First-principles data

r²SCAN run on monoclinic LuYO3 [P21/m], on the lattice of LaYO3 finished: mean distance to the nearest neighbour = 2.187 Å, mean distance from the Lu site to its 7 nearest neighbours = 2.486 Å
rVV10 run on orthorhombic TaWV2S8 [Pmm2], +1.6% biaxial strain in the (010) plane finished: net moment = 0.2 μB per atom
LDA run on rhombohedral CaZnSi2 [R-3m] finished: energy of formation = -0.2 eV per atom
HSE run on tetragonal Pd2AuZn3 [P4/mmm] finished: calculated band gap = 0.0 eV
r²SCAN run on hexagonal YTlSSe [P-6m2], -1.2% uniaxial strain along [0001] finished: mean transverse strain = 0.320 %
rMGGAC run on tetragonal YNbO4 [I41/amd], +4.5% shear strain between [100] and [001] finished: calculated band gap = 4.7 eV [measured: unstrained YNbO4 (monoclinic fergusonite, C2/c): band gap = 4.55 eV (powder, UV-vis diffuse reflectance)]
GGA-PBEsol run on Ba5V4O15 [P-3m1] (remark: without LO-TO splitting) finished: top optical phonon = 863 cm⁻¹
WC run on Zr3Nb3Ir2 [R32] finished: calculated band gap = 0.0 eV